DFT results

Formula & Symmetry & Method & Result & experimental value \\
\hline
Nb$_2$ZrHfGe$_2$ & I4mm & r2SCAN & optical dielectric constant (real part, 633 nm) 4.1; ε″(633 nm) 25 & - \\
Mg$_3$SrCl$_8$ & R$\bar{3}$m & HSE06 & theoretical direct gap E$_g$^dir 6.49 eV; theoretical band gap with SOC 6.45 eV & - \\
Ga$_2$Au$_4$AgLa & R$\bar{3}$m & r2SCAN & bulk modulus 96 GPa & - \\
ZrTiS6 & Pm & r2SCAN+rVV10 & theoretical direct gap E$_g$^dir 0.88 eV & - \\
RuYH$_5$ & Immm & r2SCAN & E$_f$ -0.43 eV/atom & - \\
Ir$_7$Ru$_4$Ni & P$\bar{1}$ & r2SCAN & mean Ni Bader volume 10.0 Å^3; mean Ru Bader volume 12.7 Å^3; mean Ir Bader volume 14.9 Å^3 & - \\
AlGa$_5$La$_2$ & Amm2 & r2SCAN & imaginary dielectric function ε$_2$ (interband only) at 0.5 eV 40; imaginary dielectric function ε$_2$ (interband only) at 0.75 eV 37; imaginary dielectric function ε$_2$ (interband only) at 1 eV 38; imaginary dielectric function ε$_2$ (interband only) at 1.25 eV 42; imaginary dielectric function ε$_2$ (interband only) at 1.5 eV 44; imaginary dielectric function ε$_2$ (interband only) at 2 eV 27 & - \\
Tl2U3TaO12 & P-1 & r2SCAN+U & opposite-spin valence band edge below the VBM 0.87 eV; energy separation between the spin-up and spin-down conduction band minima 0.01 eV & - \\
Ca$_4$Ba$_5$ & I4/mmm & r2SCAN & (ρλ)_max (worst transport axis) 69.0 ×10⁻¹⁶ Ω m² & - \\
RhNi$_4$Nb & F$\bar{4}$3m & r2SCAN & normalized volume derivative of the magnetic moment, (V/M)(dM/dV) 1.92; bulk modulus (K) 241 GPa & - \\
NiHoSi$_2$ & Cmcm & r2SCAN & (ρλ)_max (worst transport axis) 21.2 ×10⁻¹⁶ Ω m² & - \\
RuCr$_4$Ta$_5$ & P4/mmm & r2SCAN & magnetic moment per atom 0.00 μB/atom & - \\
AsTeSe$_3$ & P2$_1$/m & r2SCAN+rVV10 & Fermi-level density of states 0.20 per eV per atom & - \\
Ga$_6$PtNi & C2/m & r2SCAN & partial DOS of Ni 3d states at E$_F$ per eV and Ni atom 0.39; partial DOS of Pt 5d states at E$_F$ per eV and Pt atom 0.21; partial DOS of Ga 4s states at E$_F$ per eV and Ga atom 0.055; partial DOS of Ga 4p states at E$_F$ per eV and Ga atom 0.29 & - \\
Sc$_2$CsCl$_7$ & P2$_1$/m & r2SCAN+rVV10 & avg. Bader charge (Cs) 0.90 e; avg. Bader charge (Sc) 2.00 e; avg. Bader charge (Cl) -0.70 e & - \\
cubic platinum zirconium chloride (PtZr$_{6}$Cl$_{15}$) & Im$\bar{3}$m, No. 229 & HSE06 & theoretical electronic band gap 0.00 eV & - \\
Li2CaGeBr6 & C2/c & r2SCAN+rVV10 & cell volume per atom 28.6 Å³ per atom & - \\
InAgTeSe & Cc & r2SCAN+SOC & SOC-induced split-off energy of the valence band 0.43 eV; valence-band spin splitting 11 meV; k-linear spin-splitting coefficient of the valence band 0.71 eV Å; magnitude of the conduction-band spin splitting 10 meV; linear spin-splitting coefficient of the conduction band 0.87 eV Å & - \\
Re$_2$TlCsO$_8$ & P$\bar{3}$m1 & r2SCAN+rVV10 & effective hole mass parallel to the ab plane 2.4 m₀ & - \\
Al$_6$Ga$_{12}$Mg & R$\bar{3}$ & r2SCAN & bulk modulus 66 GPa & - \\
Ga$_2$MnTe$_3$S & P1 & r2SCAN+rVV10 & energy offset ΔE to the next same-spin valence band 0.09 eV & - \\
Hf$_8$C$_4$ON$_3$ & R$\bar{3}$m & r2SCAN & mean Hf Bader volume 11.2 Å^3; mean C Bader volume 13.5 Å^3; mean O Bader volume 11.6 Å^3; mean N Bader volume 12.7 Å^3 & - \\
MnBaO$_3$ & P6$_3$cm & r2SCAN+U & cell volume per atom 13.8 Å³ per atom & volume = 13.46 Å³/atom (diffraction) \\
PuScKBr$_6$ & P$\bar{3}$1c & r2SCAN+rVV10 & VB effective density of states at 300 K 1.4e+21 per cm³; energy offset ΔE to the next same-spin valence band 0.00 eV & - \\